Calculated properties

formula, space group, system, experiment, functional, result
AuSn4, -, "thin (001)-oriented layer, about 10 Å thick", -, PBEsol, unit-cell edge length a 6.487 Å; lattice constant b 11.77 Å; mean NN distance 2.775 Å; distance between the outermost atomic planes 8.722 Å
InGaNAs, P3m1, -, -, PBE, unit-cell edge length a 3.709 Å; c lattice constant 6.624 Å
monoclinic ScNbS2Se2, "C2/m, no. 12", -, -, PBE+D3(BJ), unit-cell edge length a 12.18 Å; lattice constant b 3.513 Å; c lattice constant 6.249 Å; mass per unit volume 4.507 g/cm³; mean NN distance 2.519 Å; β (conventional cell) 97.24 °
trigonal ScInCS, "P3m1, no. 156", -, -, PBEsol, unit-cell edge length a 3.823 Å; c lattice constant 6.413 Å
tetragonal Mg2CdZnO4, "P4mm, no. 99", "Sb dopant on a Zn site, 1 in 4", -, PBE, unit-cell edge length a 3.109 Å; c lattice constant 9.805 Å; average distance from the impurity site to the 5 nearest atoms 2.235 Å; relative change in volume per atom 7.354 %
SnSi4C5, P3m1, "Al substituting for Sn, 1 in 7", -, PBE, unit-cell edge length a 3.176 Å; c lattice constant 13.12 Å; average distance from the impurity site to the 4 nearest atoms 1.978 Å; relative change in volume per atom -1.162 %
trigonal CdZnTe2, "P3m1, no. 156", "As dopant on a Te site (next to 1 Cd and 3 Zn), 5.56% As", -, r2SCAN, unit-cell edge length a 4.427 Å; c lattice constant 7.383 Å; average distance from the impurity site to the 4 nearest atoms 2.475 Å; relative change in volume per atom -1.631 %
monoclinic SnSi3O8, "C2/m, no. 12", -, -, PBE, unit-cell edge length a 8.666 Å; lattice constant b 5.712 Å; c lattice constant 4.399 Å
2H-GaSb, -, -, "GaSb (F-43m): density 5.619 g/cm³ (single crystal, 293 K)", PBE, unit-cell edge length a 4.381 Å; c lattice constant 7.220 Å; mass per unit volume 5.300 g/cm³; mean NN distance 2.688 Å; shortest nearest-neighbor distance 2.688 Å
orthorhombic Ge2Si3, "Imm2, no. 44", -, -, r2SCAN, unit-cell edge length a 3.905 Å; lattice constant b 3.907 Å; c lattice constant 27.62 Å
trigonal Pb3SSeTe, "P3m1, no. 156", -, -, PBE, unit-cell edge length a 4.427 Å; c lattice constant 10.85 Å; mass per unit volume 7.758 g/cm³; mean NN distance 3.094 Å; shortest nearest-neighbor distance 3.037 Å
rhombohedral BaTiO3, -, -, "a = 5.656, c = 6.953 Å (diffraction)", r2SCAN, unit-cell edge length a 5.680 Å; c lattice constant 6.993 Å
orthorhombic Mn3Co3Ge2, "Amm2, no. 38", "Zn dopant on a Ge site (site 2 of 2), 25% Zn", -, PBE, unit-cell edge length a 4.154 Å; lattice constant b 5.201 Å; c lattice constant 8.779 Å; average distance from the impurity site to the 12 nearest atoms 2.573 Å; relative change in volume per atom 0.826 %
WMo2Si6, C222, -, -, r2SCAN, unit-cell edge length a 4.584 Å; lattice constant b 7.934 Å; c lattice constant 6.588 Å
trigonal InGaSb2, "P3m1, no. 156", "Ti dopant on an In site, 1 in 9", -, PBE, unit-cell edge length a 4.518 Å; c lattice constant 7.479 Å; average distance from the impurity site to the 4 nearest atoms 2.711 Å; relative change in volume per atom -0.691 %
rhombohedral Cd6Se5Te, "R3, no. 146", -, -, PBEsol, unit-cell edge length a 7.539 Å; c lattice constant 21.34 Å